Task: estimate the r²SCAN result for neutral V_Mo in MoPd4 [I4/m, #87] (30-atom host supercell).
Answer: near-Fermi-level density of states (DOS, window half-width ≈ 0.4 eV) 0.861 states/eV per atom

Task: estimate the r2SCAN+SOC result for RuRh2(001) [I4/mmm, #139] (d_slab = 11.3 Å).
Answer: computed bandgap 0.00 eV

Q: What does rVV10 give for a sheet of TiSnPtS6 [R3] (2 layers) (remark: doubtful)?
A: The ionization potential is 6.45 eV.

Q: What does GGA-PBEsol give for TiTaW6 [P4/mmm, #123]?
A: The near-Fermi-level density of states (DOS, window half-width ≈ 0.4 eV) is 0.580 states/eV per atom.

Q: What does HSE give for neutral V_As in Ba2Au2SnAs [P-6m2, #187] (relative to the pure elements, supercell of 24 atoms) (remark: doubtful: it includes the strain energy of another functional's geometry)?
A: The E_f is 2.06 eV.

Task: estimate the GGA-PBEsol result for the (010) surface of Ti2GaSi3 [Amm2] (5.3 Å film).
Answer: near-Fermi-level density of states (DOS, window half-width ≈ 0.2 eV) 1.025 states/eV per atom

Experiment gives NiTa2O6 (P42/mnm) an ordered moment of 1.6 μB (for Ni, 1.5 K, neutron powder diffraction).
Task: estimate the SOGGA result for NiTa2O6 [P42/mnm].
Answer: maximum site-projected spin moment 1.549 μ_B

Q: What does r²SCAN give for Pd5Zn4Al(110) [P4/mmm, #123] (d_slab = 8.8 Å)?
A: The electron work function is 4.74 eV.